DFT results

AuIn2 (I4/mcm, No. 140); PET-MAD-S 1.6 (machine-learned potential); volume: 22.4 Å³/atom; vs expt.: AuIn2 (Fm-3m): volume 22.91 Å³/atom (diffraction)
LaSc3As4 (Cmmm, No. 65); MACE-MPA-0 (machine-learned potential); volume: 22.9 Å³/atom
NbVC2 (P4/mmm, No. 123), periodic 1/1 multilayer; MS2; volume: 10.2 Å³/atom
PbCu2O3 (Pmmn); PBEsol; volume: 13.9 Å³/atom
AgAuIn4 (P-3m1, No. 164), periodic 4/4 multilayer; r2SCAN; volume: 22.8 Å³/atom
MgZnC (P4/nmm), 3 + 3 superlattice; TM; volume: 12.1 Å³/atom
Cu2Ni2InSb (P-4m2, No. 115), periodic 2/2 multilayer; PBEsol; volume: 14.3 Å³/atom
TaVNi6 (Pmm2, No. 25), periodic 1/1 multilayer; PET-OMat-S (machine-learned potential); volume: 11.7 Å³/atom
Mo4IrRhCo2 (P4/nmm, No. 129), periodic 2/2 multilayer; PET-OMat-S (machine-learned potential); volume: 13.9 Å³/atom
Rh2Cu3Ni3 (Pmmn, No. 59), periodic 2/2 multilayer; PET-OMat-S (machine-learned potential); volume: 12.1 Å³/atom
TlAgSe (P4/nmm); HSE06; volume: 26.5 Å³/atom; vs expt.: TlAgSe (Pnma): volume 25.11 Å³/atom (diffraction)
FeRuNi2Au4 (P4mm, No. 99), periodic 1/1 multilayer; PBEsol; volume: 14.2 Å³/atom
AlB2-type VB2; HSE06; volume: 7.6 Å³/atom; vs expt.: volume 7.82 Å³/atom (diffraction)
TaPtSe4 (P-3m1, No. 164), periodic 2/2 multilayer; rev-vdW-DF2; volume: 22.1 Å³/atom
ordered AlSb0.5As0.5 (P-42_1m, No. 113), periodic 2/2 multilayer; r2SCAN+D4; volume: 27.0 Å³/atom
ZnCd5Se2Te4 (P3m1, No. 156); PBEsol; volume: 31.1 Å³/atom
TaTiW2 (P4/mmm), 1 + 1 superlattice; WC; volume: 16.2 Å³/atom
Ti2AlInN (P2/c, No. 13), periodic 2/2 multilayer; r2SCAN; volume: 15.4 Å³/atom
TiTaBi (P4/nmm, No. 129); PBEsol; volume: 19.3 Å³/atom
Nb5RuSi2 (P-4m2); r2SCAN; volume: 15.9 Å³/atom
VCoSi2 (P4/nmm, No. 129); r2SCAN; volume: 12.1 Å³/atom
SrLu2H8 (P4/mmm, No. 123); PBEsol; volume: 13.2 Å³/atom
LaBr2I (P2_1/m, No. 11); HSE06; volume: 34.2 Å³/atom
Ca2Rh2SiGeN2 (P2_1/m, No. 11), periodic 2/2 multilayer; HSE06; volume: 16.1 Å³/atom
TaNbCo4 (F-43m), 1 + 1 superlattice; r2SCAN; volume: 12.4 Å³/atom
Ti2TaWMo2Co2 (Pmm2), 1 + 1 superlattice; PBEsol; volume: 14.5 Å³/atom
BaSrCd2Sb4 (P4mm, No. 99), periodic 1/1 multilayer; PET-OMAD-S (machine-learned potential); volume: 29.6 Å³/atom
SrHgBi (P6_3mc, No. 186); HSE06 (remark: doubtful); volume: 32.6 Å³/atom
Pt3PdCoNiSi3Ge3 (Pm), 1 + 1 superlattice; HSE06; volume: 14.0 Å³/atom
K2Ga2O2TeS (Pmm2, No. 25), periodic 3/3 multilayer; r2SCAN; volume: 23.0 Å³/atom
Pd2Ga3 (P-3m1, No. 164); PBEsol; volume: 16.1 Å³/atom
In2GaAlSb4 (Cm, No. 8); r2SCAN; volume: 32.1 Å³/atom